First-principles data

When O8 P2 Sr1 V1 [C2/m] is calculated with rVV10, the maximum spin magnetic moment on a single atom is 0.951 μB. We ran AM05 on Mn3 Si1 [Pm-3n] and found that its volume per atom is 11 Å³ per atom. In experiments on Mn3 Si1 (Fm-3m), the volume is 11.67 Å³/atom (diffraction). When AuAgSn4 [P2/m] is calculated with DFT-PBEsol, the Debye temperature Θ_D from the average sound velocity is 92.78 K. When Mg1 Pd2 Pt1 [P4/mmm] is calculated with DFT-PBEsol, the lowest zone-centre optic mode frequency (negative when imaginary) is 129.4 cm⁻¹, the ρ_ph(300 K) in the ab plane is 12.94 μΩ·cm, the e-ph resistivity at 300 K (I ∥ c) is 10.09 μΩ·cm, the electron-phonon coupling strength λ is 0.378 and the 300 K electron mean free path is 7.746 nm. When C1 Hf1 N5 Ti5 [P3m1] is calculated with vdW-DF2, the volume per atom is 11 Å³ per atom. When scheelite HfGeO4 (+2.4% uniaxial strain along [100]) is calculated with DFT-r2SCAN, the volume per atom is 10 Å³ per atom. Measurements on unstrained HfGeO4 (I41/a) find a volume of 10.34 Å³/atom (diffraction). We ran PET-OMAD-S (machine-learned potential) on As2 In4 P1 Sb1 [P-4m2] (remark: without LO-TO splitting) and found that its top zone-centre optical mode is 291 cm⁻¹. When scheelite-type LuVO4 is calculated with DFT-HSE06 (remark: without LO-TO splitting), the top zone-centre optical mode is 874 cm⁻¹. When it is measured, the highest zone-centre phonon is 830 cm⁻¹ (Raman). We ran SevenNet-0 (machine-learned potential) on Ga2 V2 Y1 [I4/mmm] (remark: without LO-TO splitting) and found that its top zone-centre optical mode is 264 cm⁻¹. When Cu1 Pt1 Sn8 [C222] is calculated with DFT (LDA), the formation energy from the elements is -0.2 eV/atom. We ran optPBE-vdW on S3 Sn2 Te1 [P-3m1] and found that its volume per atom is 27 Å³ per atom. When Rh3 Y2 Zr1 [P-3m1] is calculated with DFT-PBEsol, the product of resistivity and electron mean free path in the ab plane is 12.06 10⁻¹⁶ Ω m², the product of resistivity and electron mean free path along the c direction is 13.01 10⁻¹⁶ Ω m², the Poisson's ratio (Voigt–Reuss–Hill average) is 0.378, the longitudinal wave speed c_L in a polycrystal is 4.595 km/s, the transverse elastic wave velocity in the polycrystal is 2.038 km/s and the Debye temperature Θ_D from the average sound velocity is 258.2 K. When Ga1 N1 Ti2 [R3m] is calculated with DFT-PBEsol, the formation energy from the elements is -1.3 eV/atom. When weberite-type La3TaO7 (-1% uniaxial strain along [100]) is calculated with N12, the volume per atom is 15 Å³ per atom. When Ag1 Ti1 Zr1 [P4/mmm] is calculated with DFT-r2SCAN, the ρ_ph(300 K) in the ab plane is 38.49 μΩ·cm, the e-ph resistivity at 300 K (I ∥ c) is 30.37 μΩ·cm, the electron-phonon coupling strength λ is 0.321 and the 300 K electron mean free path is 5.952 nm. When Mg2ZrS3O [Cm] is calculated with DFT-PBEsol (remark: without LO-TO splitting), the top zone-centre optical mode is 528 cm⁻¹.